DFT results

Within r2SCAN meta-GGA, Ir3ScB2 [P6/mmm, hexagonal] is found to have a density of 13.86 g/cm³, a mean distance to the nearest neighbour of 2.283 Å, a lattice constant a of 5.539 Å, a lattice constant c of 2.902 Å and a mean distance from the Sc site to its 20 nearest neighbours of 3.125 Å. ordered KAlSe1.5Te0.5 [C2, monoclinic] was studied in r2SCAN meta-GGA, where its mean electron mass equals 0.28 m_e. Cu5Cr [Cmmm, orthorhombic] was studied in DFT (PBEsol) (remark: not the ground state), where its energy of formation equals 0.18 eV/atom. CuNiTiMg [F-43m, cubic] was studied in SCAN, where its density of states within about 0.2 eV of the Fermi level equals 0.761 states/eV per atom and its mean Fermi velocity equals 3.590 10⁵ m/s. ordered Mg0.8Zn0.2O [I4/m, tetragonal] was studied in WC, where its calculated smallest direct gap equals 3.743 eV. Within DFT (PBEsol), C54 NbSi2 [Fddd, orthorhombic] (remark: without LO-TO splitting) is found to have a top optical phonon of 413 cm-1. Al2GaN3 [P-3m1, trigonal] (sheared by +2.4% between the [0001] and [1-100] axes) was studied in DFT (PBEsol) (remark: without LO-TO splitting), where its top optical phonon equals 764 cm-1. Bi2Mg3CaN6 [P1, triclinic] was studied in r2SCAN meta-GGA, where its volume equals 15.3 Å³/atom. Na2RbSbSeS3 [Cm, monoclinic] was studied in GW (G0W0@r2SCAN), where its calculated smallest direct gap equals 4.070 eV. Within PET-OMat-S (machine-learned potential), Ga6InP5As2 [R3m, rhombohedral] (uniaxial strain ε = -0.75% along [11-20]) is found to have an energy relative to the unstrained cell of 0.445 meV/atom and a uniaxial stress, positive in tension of -0.828 GPa. Co2CuAl3 [C2/m] was studied in r2SCAN meta-GGA, where its net moment equals 0.27 μB/atom. SnCu2Au [I-4m2, tetragonal] was studied in DFT-LDA, where its density of states within about 0.2 eV of the Fermi level equals 0.263 states/eV per atom, its Drude plasma energy (mean over directions) equals 6.812 eV, its Drude plasma energy (in the basal plane) equals 7.104 eV, its Drude plasma energy (along c) equals 6.188 eV, its resistivity times mean free path, ρλ (mean over directions) equals 10.76 10⁻¹⁶ Ω m² and its resistivity times mean free path, ρλ (in the basal plane) equals 10.22 10⁻¹⁶ Ω m². Within Stillinger-Weber (force field), ordered CdS0.2Se0.2Te0.6 [R3m, rhombohedral] (uniaxial strain ε = +1.6% along [0001]) is found to have a lowest optical phonon at the zone centre (negative if imaginary) of 33.14 cm⁻¹. Ba2Ge3Si [P-6m2] was studied in DFT (PBEsol), where its density of states within about 0.2 eV of the Fermi level equals 0.484 states/eV per atom, its shear modulus (Hill average) equals 15.22 GPa, its Young's modulus (Hill average) equals 41.00 GPa, its elastic constant C11 equals 62.27 GPa, its elastic constant C12 equals 54.31 GPa and its elastic constant C13 equals 24.52 GPa. Within DFT (PBEsol), ZnHg2PbTe4 [R3m, rhombohedral] is found to have a mean electron mass of 0.07 m_e. ordered Mg0.5Cd0.5Se [Pmn2_1, orthorhombic] was studied in DFT-LDA, where its energy of formation equals -0.83 eV/atom. Within TASK, KBrCl2 [R-3m, rhombohedral] is found to have a calculated smallest direct gap of 3.143 eV. Within HSE06 hybrid DFT, Au4Pd4Ge [I4/mmm, tetragonal] (remark: without LO-TO splitting) is found to have a top optical phonon of 181 cm-1. ScGaN2 [R-3m] was studied in r2SCAN meta-GGA (remark: without LO-TO splitting), where its top optical phonon equals 658 cm-1. ZrNiSi [I4/mmm] was studied in DFT (PBEsol), where its elastic constant C33 equals 328.9 GPa, its elastic constant C44 equals 102.6 GPa, its Drude plasma energy (mean over directions) equals 3.890 eV, its Drude plasma energy (in the basal plane) equals 3.164 eV, its Drude plasma energy (along c) equals 5.038 eV and its resistivity times mean free path, ρλ (mean over directions) equals 11.83 10⁻¹⁶ Ω m². fluorite-type LuH2 was studied in r2SCAN meta-GGA, where its phonon-limited resistivity at 300 K equals 13.7 μΩ cm. Measurements on it find a resistivity of 9.3 μΩ cm (cubic fluorite, 295 K, four-probe resistivity). Within MACE-MPA-0 (machine-learned potential), Ti2Si2O7 [C2/m, monoclinic] (remark: without LO-TO splitting) is found to have a top optical phonon of 1125 cm-1. Within DFT (PBEsol), Ir2Nb [I4/mmm, tetragonal] is found to have a density of states within about 0.2 eV of the Fermi level of 1.341 states/eV per atom and a mean Fermi velocity of 3.037 10⁵ m/s. Within HSE06 hybrid DFT, CrGe [P2_13, cubic] ((001) in-plane biaxial strain of +1.5%) is found to have a calculated band gap of 0.00 eV. Within PET-MAD-S 1.6 (machine-learned potential), Ga5InP3As3 [P3m1, trigonal] (remark: without LO-TO splitting) is found to have a top optical phonon of 361 cm-1. Within DFT (PBEsol), ScGd3O [Pm-3m, cubic] (under an applied pressure of 4.5 GPa) (remark: not the ground state) is found to have a density of states within about 0.2 eV of the Fermi level of 0.903 states/eV per atom, a spin polarisation near the Fermi level of -26.61 % and a largest spin moment on one atom of 6.924 μB. TiMoAuAl [Pmmm] was studied in r2SCAN meta-GGA, where its lattice constant a equals 3.429 Å, its lattice constant b equals 4.102 Å, its lattice constant c equals 4.428 Å, its density equals 9.805 g/cm³ and its mean distance to the nearest neighbour equals 2.673 Å. ordered Cd0.25Zn0.75Se0.75Te0.25 [Pmm2, orthorhombic] was studied in PET-OMAD-S (machine-learned potential), where its lowest optical phonon at the zone centre (negative if imaginary) equals 45.38 cm⁻¹. Within DFT (PBEsol), Sc2N [R-3m, rhombohedral] is found to have a density of states within about 0.2 eV of the Fermi level of 0.673 states/eV per atom, a mean Fermi velocity of 3.036 10⁵ m/s, a shear modulus (Hill average) of 59.99 GPa, a Young's modulus (Hill average) of 151.3 GPa, an elastic constant C11 of 251.0 GPa and an elastic constant C12 of 64.23 GPa. GaMo4C2As [P-6m2, hexagonal] was studied in PET-OMAD-S (machine-learned potential), where its lowest optical phonon at the zone centre (negative if imaginary) equals 72.61 cm⁻¹. Within DFT-LDA, Be2Mg2SeTe3 [P-4m2] is found to have a calculated band gap of 1.81 eV. Within WC, CaLaPtCu [Amm2] is found to have a density of states within about 0.2 eV of the Fermi level of 0.710 states/eV per atom and a mean Fermi velocity of 3.711 10⁵ m/s.